First-principles data

Ag2GeS2Te in Imm2, sheared by +4.5% between the [001] and [100] axes / PBE0-1/3 / calculated smallest direct gap: 2.260 eV
WS2 in P-6m2, at 2 GPa / DSH / calculated smallest direct gap: 2.453 eV [experiment: WS2 (P63/mmc): smallest direct gap = 1.97 eV (roughly, as the A exciton's energy, at an unstated temperature, by spectroscopic ellipsometry, on exfoliated multilayer flakes)]
CuAg3Si2Se6 in P1, at 6 GPa / HSE06 / calculated smallest direct gap: 1.416 eV
BeZn5Se2Te4 in P3m1 / GW (G0W0 from r2SCAN) / calculated smallest direct gap: 1.991 eV